DFT results

[CHGNet 0.3.0 (machine-learned potential)] orthorhombic TaW [Cmmm], biaxial ε∥ = -2.4%, (100) plane: minimum optical phonon frequency ω_min at the Γ point (imaginary modes negative) = 52.17 cm^-1
[PBE+D3(BJ)] wurtzite AlN [P63mc]: average volume per atom = 10.4 Å3/atom [experiment: volume 10.43 Å³/atom (diffraction)]
[rev-vdW-DF2] monoclinic GaAlO3 [Cm], uniaxially strained by -1.5% along [001]: effective mass of electrons = 0.32 m_0
[GGA-PBE] merenskyite (PdTe2): unit-cell parameter a = 4.089 Å, c lattice constant = 5.204 Å, crystal density = 7.970 g/cm3, ⟨dNN⟩ = 2.729 Å, minimum first-shell coordination distance d_min of Pd = 2.729 Å, distance from Pd to its farthest first-shell neighbor = 2.729 Å [experiment: a = 4.024, c = 5.113 Å (113 K, diffraction), density 8.29 g/cm³ (CdI2 type, polycrystal)]
[DFT-LDA] tetragonal CuZnO2 [P-4m2], biaxial ε∥ = +1%, (001) plane: ε⊥ (normal to the (001) plane) = -1.802 %
[HSE] trigonal HgO [P3121]: calculated band gap Eg = 2.62 eV [experiment: HgO (Pnma): band gap 1.9 eV (powder)]
[GGA-PBEsol] monoclinic Pb3SSe2 [C2/m], biaxial ε∥ = +3.6%, (001) plane (remark: doubtful: it relaxed to a cell whose proportions differ from the given one's by over 8%): average volume per atom = 28.3 Å3/atom
[GGA-PBEsol] AuCuSn2 [P-3m1]: enthalpy of formation = -0.16 eV atom⁻¹
[GGA-PBEsol] L10 NiFe [P4/mmm]: enthalpy of formation = -0.05 eV atom⁻¹
[PET-MAD-S 1.6 (machine-learned potential)] rhombohedral AlB4N5 [R3m]: Voigt–Reuss–Hill shear modulus = 240.8 GPa, polycrystalline Young's modulus (Hill) = 574.2 GPa, elastic constant C11 = 673.5 GPa, elastic constant C12 = 133.4 GPa, elastic constant C13 = 79.88 GPa, elastic constant C33 = 877.7 GPa
[r²SCAN] orthorhombic LiScO2 [Pnma]: average volume per atom = 11.7 Å3/atom
[GGA-PBEsol] monoclinic Pb4MnS2Te3 [C2/m], biaxial ε∥ = +2%, (001) plane: magnetic moment = 0.50 μB per atom
[MACE-MPA-0 (machine-learned potential)] monoclinic TaGeSi [Cm]: enthalpy of formation = -0.28 eV atom⁻¹
[GGA-PBEsol] orthorhombic TiSiO4 [Pmn21]: low-frequency dielectric constant = 42.1 [experiment: Ti0.5Si0.5O2 (alloy): static permittivity 23 (sol-gel film calcined at 600 C, 0.5 kHz to 13 MHz, approximate)]
[MACE-MPA-0 (machine-learned potential)] GeTiO3 [Amm2] (remark: without LO-TO splitting): ω_max(Γ) = 621 cm^-1
[GGA-PBE] cubic NiSiAs [F-43m]: enthalpy of formation = -0.10 eV atom⁻¹